Computed values

Compound; Space group; Case; Functional; Remark; Volume [Å^3/atom]; measured
rhombohedral Al2Ca; R-3m; -; PBEsol+D3; doubtful: it relaxed to a cell whose proportions differ from the given one's by over 8%; 22.4; Al2Ca (Fd-3m): volume = 21.49 Å³/atom (diffraction)
tetragonal ordered AlP0.5As0.5; P-4m2; -; PBEsol; -; 21.7; -
La2Pd2Au3; C2/m; -0.75% biaxial strain in the (010) plane; PET-OMAD-S (machine-learned potential); -; 21.0; -
cubic AsCs2F6Rb; Fm-3m; -2.4% biaxial strain in the (110) plane; PBEsol; -; 20.3; -
cubic SrSnO3; Pm-3m; -; CHGNet 0.3.0 (machine-learned potential); -; 13.9; SrSnO3 (Pnma): volume = 13.07 Å³/atom (diffraction)
triclinic SSe2Te2Zn5; P1; P1 order with 39% unlike pairs; r²SCAN; -; 24.2; -
BiPOS2; P4/nmm; at 3 GPa; SevenNet-0+D3(BJ) (machine-learned potential); -; 17.9; -
Al2SnSe; I-42d; -; WC; -; 27.2; -